crystal & symmetry & theory & remark & E$_{form}$ [eV per atom] & experiment \\
\hline
Co5Ga6 & Immm & PET-OMat-S (machine-learned potential) & - & -0.3 & - \\
Co-Cu-Ni-Al compound Co$_4$CuNiAl$_2$ & Cmmm & PBEsol & - & -0.2 & - \\
rhodium gallium oxide (RhGa$_2$O$_6$) & Pnnm & LDA & doubtful: it includes the strain energy of another functional's geometry & -1.6 & - \\
Ag-Sn-Bi compound AgSn$_2$Bi & P2$_1$/m & PBEsol & - & 0.0 & - \\
Ca5Pt2Sn & I4/mcm & r²SCAN & - & -0.9 & - \\
B2 nickel monoaluminide & Pm$\bar{3}$m & r²SCAN & - & -0.7 & formation enthalpy -120 kJ/mol, or -0.623 eV per atom (give or take 0.041, by oxide melt solution calorimetry) \\
lead ruthenium iron oxide (Pb$_3$RuFe$_2$O$_9$) & P4/mmm & vdW-DF-cx & doubtful: it includes the strain energy of another functional's geometry & -1.4 & - \\
La3NiN3 & P4/mmm & HSE06 & - & -1.2 & - \\
sodium tantalum niobium oxide (Na$_2$TaNbO$_6$) & Imm2 & AM05 & doubtful: it includes the strain energy of another functional's geometry & -2.6 & - \\
calcium magnesium selenide (Ca$_4$MgSe$_5$) & R$\bar{3}$m & PBEsol & - & -1.9 & - \\
Ca$_2$CdPBi & Cmc2$_1$ & SOGGA & doubtful: it includes the strain energy of another functional's geometry & -0.7 & - \\
Ca-La-Ag-Ga compound Ca$_2$LaAg$_2$Ga$_7$ & R$\bar{3}$m & SevenNet-0 (machine-learned potential) & - & -0.4 & - \\